Computed values

formula & symmetry & case & measured & functional & remark & result \\
\hline
BaSr4 & R-3m & - & - & rev-vdW-DF2 & - & mean atomic volume 56.0 Å³/atom \\
MgO4SiZn & Imma & - & - & PBEsol & - & calculated direct gap E_g,dir 2.964 eV \\
CaCu2S4Zr & Pc & +3.6% biaxial strain in (100), no Poisson relaxation & - & PBE & - & calculated E_gap 0.74 eV \\
Lu3NiGa5 & P-62m & -1% uniaxial strain along [0001] & - & PBE & - & density of states N(E) averaged over approximately E_F ± 0.2 eV 0.279 states/eV per atom; E_strain 0.948 meV atom⁻¹; longitudinal stress in uniaxial tension (+) or compression (−) -1.443 GPa \\
NiCoO2 & R-3m & - & - & revPBE & doubtful & density of states N(E) averaged over approximately E_F ± 0.2 eV 0.390 states/eV per atom; average electron speed at the Fermi level 2.512 10⁵ m/s \\
CeHfN2 & P4/mmm & - & - & PBEsol & - & density of states N(E) averaged over approximately E_F ± 0.2 eV 0.692 states/eV per atom; average electron speed at the Fermi level 4.110 10⁵ m/s \\
NaLaTi2O6 & Amm2 & - & - & LDA & - & calculated E_gap 1.92 eV \\
LiAu3 & I4/mmm & - & LiAu3 (Pm-3m): volume 15.68 Å³/atom (diffraction) & SevenNet-l3i5 (machine-learned potential) & - & mean atomic volume 17.0 Å³/atom \\
Cd2In3O8Sc & R-3m & - & - & PBEsol & - & ΔH_f -1.86 eV per atom \\
CuP2SbSe6 & P-31c & (11-20) biaxial strain, ε = +0.8% & - & PBE0 & - & calculated E_gap 2.18 eV \\
Bi3Ga2In & P3m1 & (0001) biaxial strain, ε = -1.6% & - & SevenNet-l3i5 (machine-learned potential) & - & E_strain 3.324 meV atom⁻¹; mean in-plane stress σ_∥ (positive = tensile) -0.920 GPa \\
MoS4W & P-6m2 & (0001) biaxial strain, ε = -1% & - & PET-OMat-S+D3(BJ) (machine-learned potential) & - & E_strain 3.084 meV atom⁻¹; mean in-plane stress σ_∥ (positive = tensile) -2.844 GPa \\
Pb3PdVO6 & R-3c & - & - & r2SCAN & - & net spin moment 0.10 Bohr magnetons per atom \\
Al5GaN6 & P31m & (11-20) biaxial strain, ε = -1% & - & PBE & - & calculated direct gap E_g,dir 3.697 eV \\
Nb3S8Sn & Imm2 & - & - & optB86b-vdW & doubtful: it includes the strain energy of another functional's geometry & ΔH_f -0.90 eV per atom \\
Ba2ZrTiO6 & P4/mmm & -1% uniaxial strain along [001] & - & rigid-ion Morse (force field) & - & mean atomic volume 13.7 Å³/atom \\
CuGa2LiSe4 & I-4 & - & - & B3LYP & - & calculated E_gap 2.41 eV \\
AlAs2In2P & Cm & at 2 gigapascals & - & HSE06@PBE & - & calculated E_gap 1.31 eV \\
Li8O6Pb & R-3 & at 2.5 gigapascals & Li8O6Pb (R-3) at ambient pressure: volume 9.24 Å³/atom (diffraction) & r2SCAN & - & mean atomic volume 8.9 Å³/atom \\
C4Pb3Si5 & P3m1 & - & - & PET-OMat-S (machine-learned potential) & - & lowest optical phonon frequency at Γ (imaginary shown as negative) 18.50 cm⁻¹ \\
Cl8Li6Zn & Fm-3m & - & - & LDA & doubtful & hole eff. mass (directional harmonic avg.) 1.341 mₑ \\
TaNbC2 & P-6 & - & - & r2SCAN & - & ΔH_f -0.21 eV per atom \\
In4SSeTe2 & Cm & (100) biaxial strain, ε = -1.5% & - & HSE06@PBE & - & calculated E_gap 0.77 eV \\
As2BeCe2Te & P-6m2 & at 1.5 gigapascals & - & RPBE+D3 & - & net spin moment 0.33 Bohr magnetons per atom \\